Computed values

formula, space group, system, method, remark, result, experiment
(001) monoclinic IrCoGeSi surface, P21, thickness t = 4.7 Å, r²SCAN, -, workfunction 4.75 eV, -
NbTaC2, P4/mmm, "(110) surface, 6.7 Å film", PBEsol, doubtful: it includes the strain energy of another functional's geometry, surface formation energy 1.87 J/m^2, -
tetragonal rhodium nickel arsenide (RhNiAs), P4/nmm, "(100) surface, thickness t = 8.9 Å", r²SCAN, doubtful: it includes the strain energy of another functional's geometry, surface formation energy 1.65 J/m^2, -
(11-20) rhombohedral intermetallic NiFe surface, R-3m, thickness t = 8.8 Å, PBE, -, net spin moment 1.75 μ_B/atom, -
rhombohedral ordered Ge0.125Si0.875, R3, -, GFN1-xTB (tight binding), -, DOS within ~0.4 eV of E_F 0.212 states/eV per atom, -
tetragonal intermetallic LiLaAg2, P4/mmm, -, PBE, -, DOS within ~0.4 eV of E_F 0.612 states/eV per atom, -
trigonal lithium hafnium fluoride (Li2HfF6), P-31m, "neutral interstitial Hf, simulation box of 27 atoms", HSE06@PBE, -, theoretical widest gap in the density of states around E_F 5.596 eV; theoretical energy of the lowest unoccupied state relative to the highest occupied state 1.487 eV, -
Al, Fm-3m, "(110) surface, 8.5 Å film", rSCAN, doubtful: it includes the strain energy of another functional's geometry, surface formation energy 1.12 J/m^2, "Al (Fm-3m): mean surface energy 1.1 J/m² (300 K, approximate)"
hexagonal ordered In0.5Ga0.5Se, P63mc, -, LDA, doubtful: the gap is so narrow that the bands may be inverted, hole conductivity effective mass (directional harmonic mean) 0.088 m₀, -
tetragonal ordered Hf0.25Zr0.25Ti0.5O2, P-4m2, -, PET-MAD-S 1.6 (machine-learned potential), doubtful: the cell and its end members may not have kept one structure, ΔE_mix vs. P-4m2 HfZr3O8 and P-4m2 HfTi3O8 31.93 meV atom⁻¹, -
BaTe3, P-421m, "(100) surface, 4.0 Å film", PBEsol, -, theoretical E_g (direct) 0.975 eV, -
monoclinic Si2GeN4, P21/m, "neutral Si-on-Ge antisite defect, simulation box of 42 atoms", PBEsol, -, mean outward relaxation of the nearest neighbours around the defect -0.081 Å; maximum change in position of a host atom 0.094 Å, -
(11-20) monoclinic ordered Ga0.8Al0.2As surface, Cm, thickness t = 4.0 Å, SevenNet-0+D3(BJ) (machine-learned potential), -, surface formation energy 0.67 J/m^2, -
reidite (ZrSiO4), -, "(001) surface, thickness t = 5.2 Å", LDA, doubtful: it includes the strain energy of another functional's geometry, surface formation energy 1.35 J/m^2, -
tetragonal ordered In0.5Al0.375Ga0.125Sb, I-4m2, -, PET-MAD-S 1.6+D3(BJ) (machine-learned potential), -, volume per atom 31.5 Å3/atom, -
monoclinic WMo2S3Se3, Cm, -, rev-vdW-DF2, doubtful, electron band mass 0.55 m₀, -
trigonal hafnium chromium nitride (Hf2CrN3), P-3m1, "(10-10) surface, thickness t = 11.0 Å", PBE, -, net spin moment 0.25 μ_B/atom, -
orthorhombic NbWGe2Si2, Amm2, -, MACE-MPA-0 (machine-learned potential), -, Voigt–Reuss–Hill shear modulus 132.3 GPa; Young's modulus (Voigt–Reuss–Hill average) 320.5 GPa; Poisson's ratio from the Hill-averaged bulk and shear moduli 0.211; longitudinal sound velocity v_l (polycrystalline) 6.375 km/s; shear sound speed (polycrystalline) 3.858 km/s; Debye temperature from elastic constants 516.1 K, -
wurtzite GaP, -, -, GFN1-xTB (tight binding), -, volume per atom 22.5 Å3/atom, GaP (F-43m): volume 20.24 Å³/atom (diffraction)
(100) tetragonal ordered InP0.2As0.8 surface, I-4m2, thickness t = 6.5 Å, SevenNet-l3i5 (machine-learned potential), -, surface formation energy 0.47 J/m^2, -
hexagonal ZrSiC2, P63mc, -, PBE, -, ΔE_f -0.01 eV/atom, -
CuPt-ordered Ga0.5Al0.5As, -, -, HSE06@PBE, -, theoretical band gap 1.65 eV, -
tetragonal intermetallic Ir3Rh, I4/mmm, "neutral Rh-on-Ir antisite defect (site 1 of 2), 32-atom simulation cell, Rh-rich chemical potentials", LDA, doubtful: it includes the strain energy of another functional's geometry, formation enthalpy -0.06 eV, -
monoclinic ordered SbSBr0.25I0.75, Pm, "As on the S site (site 3 of 4), 1/8 substitution", r2SCAN+rVV10, -, maximum atom-resolved spin moment 0.180 μ_B, -